Simulation summary

Compound; Space group; Theory; Remark; Result; experimental value
intermetallic RhSn2; No. 140; vdW-DF-cx; -; ΔH_f -0.42 eV/atom; -
CoBr2; P-3m1; PBE+D3; "D3 may have made this false; in its own antiferromagnetic order"; net spin moment 0.00 μB/atom; -
α-Mg3Sb2; -; PBE0; -; ΔH_f -0.50 eV/atom; formation enthalpy -71.7 kcal/mol (298 K)
B1 LiBr; -; BLYP; -; bulk modulus 23 GPa; bulk modulus 23.5 GPa (ultrasonic)
CdCl2-type NiCl2; No. 166; r²SCAN; -; atomic volume 21.1 Å3/atom; volume 20.31 Å³/atom (diffraction)
potassium lead chloride (KPb2Cl5); No. 14; LDA; the highest of several in any direction; ν_LO(Γ) 232 cm-1; -
alpha-BiB3O6; C2; r²SCAN; -; atomization energy per atom 6.09 eV/atom; -
Pd3Si; Pnma; OFR2; -; "a-axis length 5.780 Å; b-axis length 7.520 Å; lattice parameter c 5.265 Å"; a = 5.735, b = 7.555, c = 5.26 Å (diffraction, on the paper's own axes)